DFT results

Ag, (001) film, approximately 12 Å thick, with Au on the outermost Ag sites
functional: DFT (r2SCAN)
average DOS within approximately ±0.2 eV of the Fermi level: 0.243 states/eV per atom

Sc3InAlGaN6 in Cm
functional: DFT (PBEsol)
ρ: 5.594 g/cm³
mean nearest-neighbor separation: 2.151 angstrom
a: 16.04 angstrom
length of lattice vector b: 3.119 angstrom
unit cell dimension c: 5.420 angstrom
cell angle beta (conventional cell): 109.6 deg

RuIr2NiSi8 in Cmmm
functional: DFT (r2SCAN)
a: 7.943 angstrom
length of lattice vector b: 11.17 angstrom
unit cell dimension c: 3.946 angstrom

orthorhombic BaCsI3 in Pnma, orthorhombic, (001) slab, 10.1 Å thick film
functional: PET-OMat-S (machine-learned potential)
specific surface energy: 0.12 J/m^2

orthorhombic CaSr3Si8 in C222, orthorhombic
functional: DFT (PBEsol)
E_form: -0.42 eV/atom

tetragonal Ge3C in P-4m2, tetragonal
functional: GFN1-xTB (tight binding)
V/N: 18.3 Å³/atom

cubic CdAg2Mg in Fm-3m, cubic, neutral cadmium-on-magnesium antisite defect, 32-atom cell, μi = μi(pure element)
functional: DFT (r2SCAN)
formation enthalpy: 0.42 eV

monoclinic In2GeSiO7 in Cm, monoclinic, chlorine dopant on an oxygen site (site 4 of 5), 1-in-21 replacement
functional: DFT (r2SCAN)
computed largest gap near EF: 2.725 eV
computed electronic gap between occupied and empty levels: 0.000 eV

orthorhombic IrTaSi in Pnma, orthorhombic, gallium dopant on a silicon site, 25% Ga-doped
functional: DFT (PBEsol)
average DOS within approximately ±0.4 eV of the Fermi level: 0.406 states/eV per atom

monoclinic In3Se2S in Cm, monoclinic, sheet, 2-layer slab
functional: r²SCAN+D3(BJ)
remark: doubtful
ionization energy: 6.11 eV

MgHfB4 in Pmmm
functional: DFT (r2SCAN)
average DOS within approximately ±0.4 eV of the Fermi level: 0.200 states/eV per atom

monoclinic As2Te3 in C2/m, monoclinic
functional: DFT-LDA
computed largest gap near EF: 0.328 eV
computed electronic gap between occupied and empty levels: 0.328 eV
experimental value: band gap 0.43 eV